Simulation summary

When CdCsFeH6Rb in P3m1 is calculated with PBEsol, the volume per atom is 15.9 A^3/atom.
We ran PET-OMAD-S (machine-learned potential) on AlNbTa in P63/mmc and found that its volume per atom is 16.8 A^3/atom.
When O3Sc2Y in P-3m1 is calculated with PBEsol, the volume per atom is 11.7 A^3/atom.
We ran PET-OMAD-S (machine-learned potential) on In5Sn2 in C2/m and found that its volume per atom is 25.9 A^3/atom.
When Ta5C3P2 in R-3m is calculated with PET-OMAD-S (machine-learned potential), the volume per atom is 12.8 A^3/atom.
When Al3AuTi4 in P4/mmm is calculated with SevenNet-l3i5 (machine-learned potential), the volume per atom is 16.4 A^3/atom.
When F8InNa5 in R-3m (C2/m before relaxation) is calculated with PBEsol+D3(BJ), the volume per atom is 14.7 A^3/atom.
When AgCu3Nb4O12 in P1 (at 7.5 gigapascals) is calculated with r2SCAN, the volume per atom is 10.9 A^3/atom.
We ran PBEsol on Cd2MgO5Sn2 in Cm and found that its volume per atom is 15.5 A^3/atom.
We ran r²SCAN+D3(BJ) on gray As in R-3m ((0001) in-plane biaxial strain of -2.4%) and found that its volume per atom is 22.2 A^3/atom. When unstrained As (R-3m) is measured, the volume is 21.53 Å³/atom (diffraction).
When B4CdMg in Fmmm is calculated with PBEsol, the volume per atom is 10.1 A^3/atom.
When trigonal Te is calculated with r2SCAN, the volume per atom is 36.4 A^3/atom. Measurements on Te (P3221) find a volume of 34.00 Å³/atom (diffraction).